Simulation summary

When antiperovskite Ca3SnO in Pm-3m (+0.75% biaxial strain in the (111) plane) is calculated with B1WC, the atomic volume is 22 Å^3/atom. Experimentally, unstrained Ca3SnO (Pm-3m) has a volume of 22.59 Å³/atom (diffraction).
We ran HSE on platinum boride (Pt2B) in Pnnm, no. 58 and found that its calculated energy band gap is 0.0 eV.
When chalcopyrite As2CdSi is calculated with r²SCAN, the calculated density is 5.029 g/cm³, the mean nearest-neighbor separation is 2.437 Å, the lattice constant a is 5.920 Å, the unit-cell edge length c is 10.94 Å and the mean distance between the cadmium site and the 4 closest atoms is 2.650 Å. When As2CdSi (I-42d) is measured, the density is 5.12 g/cm³ (chalcopyrite, X-ray density, X-ray diffraction) and a = 5.88, c = 10.88 Å.
When ordered Ge0.25Si0.75 in I-42d, no. 122 (-3% uniaxial strain along [100]) is calculated with GGA-PBEsol, the ΔE vs. the undeformed cell is 6.543 meV/atom and the σ_uniaxial (tensile > 0) is -3.272 GPa.
When S2Se4Sn2V in P3m1, no. 156 is calculated with rev-vdW-DF2, the net magnetization is 0.1 μB per atom.
When O2S in Aea2, no. 41 (at 3 GPa) is calculated with rev-vdW-DF2 (remark: without LO-TO splitting), the highest phonon wavenumber at q = 0 (without LO–TO splitting) is 1222 1/cm. Measurements on O2S (Aea2) at ambient pressure find a highest zone-centre phonon of 1322 cm⁻¹ (infrared absorption).
When the Ba-Ca-Pd compound BaCa3Pd in Pm-3m, no. 221 is calculated with WC, the atomic volume is 36 Å^3/atom.
When In3PSe3TeZn in P1, no. 1 is calculated with GGA-PBEsol, the Γ-point frequency of the computational cell's topmost phonon branch is 327.4 1/cm and the formation energy referenced to the P1 phases of ZnIn3PTe4 and ZnIn3PSe4 is 4.402 meV/atom.
We ran r²SCAN on the Sr-In compound SrIn5 in P6/mmm, no. 191 and found that its DOS near EF (about ±0.2 eV) is 0.470 states/eV per atom.
When gold sulfide (AuS) in C2/m, no. 12 (-0.75% biaxial strain in the (100) plane) is calculated with r²SCAN+D3(BJ), the atomic volume is 22 Å^3/atom.
We ran HSE on HfZr3Ag2 in P4mm and found that its ΔEf is -0.1 eV per atom.
When gurimite (Ba3O8V2) is calculated with r²SCAN, the lattice constant a is 5.790 Å, the unit-cell edge length c is 21.34 Å, the calculated density is 5.160 g/cm³ and the mean nearest-neighbor separation is 1.929 Å. In experiments on Ba3O8V2 (R-3m), a = 5.785, c = 21.317 Å (powder X-ray diffraction) and the density is 5.14 g/cm³.
When C4Si2Ta3Ti3 in P3m1, no. 156 is calculated with MS1, the calculated energy band gap is 0.0 eV.
When Ba2MgCl6 in P-62m is calculated with GGA-PBEsol, the reciprocal of the direction-averaged inverse hole effective mass is 1.193 m0, the Hill shear modulus is 11.89 GPa, the Hill-averaged Young's modulus is 32.63 GPa, the second-order elastic constant C11 is 64.49 GPa and the second-order elastic constant C12 is 33.02 GPa.
When MgAu2AgAl2 in P-3m1 is calculated with OFR2, the atomic volume is 17 Å^3/atom.
When lanthanum zinc germanide (LaZn2Ge2) in P-3m1, no. 164 is calculated with MACE-MPA-0 (machine-learned potential), the atomic volume is 23 Å^3/atom.
We ran r²SCAN on zircon-type HfO4Si (+1% biaxial strain in the (100) plane) (remark: without LO-TO splitting) and found that its highest phonon wavenumber at q = 0 (without LO–TO splitting) is 1004 1/cm. In experiments on unstrained HfO4Si (I41/amd), the highest zone-centre phonon is 1018 cm⁻¹ (Raman spectroscopy).
We ran PET-MAD-S 1.6 (machine-learned potential) on sodium lithium strontium selenide (NaLi3Sr2Se4) in Cm, no. 8 and found that its atomic volume is 24 Å^3/atom.
We ran LDA on titanium iron cobalt silicide (TiFeCoSi) in F-43m, no. 216 (+1.5% biaxial strain in the (001) plane, other dimensions held) and found that its calculated energy band gap is 0.0 eV.
When potassium cesium lithium sulfide (KCsLi2S2) in P4mm, no. 99 is calculated with GGA-PBEsol, the ε(0) is 9.
We ran LDA on the Fe-Co-Pt-Ni compound Fe2CoPt2Ni in P4mm, no. 99 and found that its DOS near EF (about ±0.2 eV) is 1.124 states/eV per atom, its degree of spin polarisation around EF is -67.45 % and its max. atomic spin moment ms is 2.871 μB.
When BaHSCl in P63mc is calculated with optB88-vdW, the calculated smallest valence-to-conduction band gap at the same k-point is 3.649 eV.
We ran r²SCAN on SbTeY2 in C2/m, no. 12 and found that its atomic volume is 30 Å^3/atom.
When InGa5PSb5 in Pmm2 is calculated with HSE, the calculated energy band gap is 0.6 eV.